Crystal; Symmetry; Case; experimental value; Theory; Remark; Result
V8Ga4BC3; R3m; -; -; v2-sregTM; -; mean density of states in a window of roughly ±0.4 eV centred on EF 0.522 states/eV per atom
stannite Cu2CdSiTe4; I-42m; -; -; r²SCAN; -; incompressibility 57 GPa
K2P2Rb2Zn; #166; +3.6% [1-100] uniaxial strain, lateral dimensions fixed; -; TASK; -; calculated electronic band gap 2.78 eV
zircon-type ZrSiO4; -; (110) in-plane biaxial strain of +2%, no out-of-plane cell relaxation; unstrained ZrSiO4 (I41/amd): band gap 7.1 eV (estimate from synchrotron-excited luminescence spectra); HSEsol; -; calculated electronic band gap 6.18 eV
BeCu2GeS4; #82; -; -; r²SCAN; -; mh* (harmonic average over directions) 0.541 m_e
Al6Co; #166; magnetic ordering: ferromagnetic; -; r²SCAN; -; "mean density of states in a window of roughly ±0.4 eV centred on EF 0.412 states/eV per atom; near-EF spin polarization -15.94 %; largest single-site spin moment (m_max) 0.917 μ_B"
germanium diselenide; #205; -; GeSe2 (amorphous): optical gap 2.18 eV (298 K, Tauc gap); MS2; -; calculated electronic band gap 0.00 eV
CoTeY3; #11; -; -; r²SCAN; -; mean density of states in a window of roughly ±0.2 eV centred on EF 0.633 states/eV per atom
CuTa2Ti; #99; -; -; AM05; -; "mean density of states in a window of roughly ±0.2 eV centred on EF 0.982 states/eV per atom; ⟨vF⟩ 3.534 10⁵ m/s"
IO6ScSi; #149; -; -; GGA-PBEsol; without LO-TO splitting; ω_max(Γ) 691 cm⁻¹
CaMg2MnSe4; #69; -; -; SCAN+rVV10; -; electron effective mass m* 0.29 m_e
GeMo3Nb3Pb; #146; -; -; WC; -; mean density of states in a window of roughly ±0.2 eV centred on EF 0.456 states/eV per atom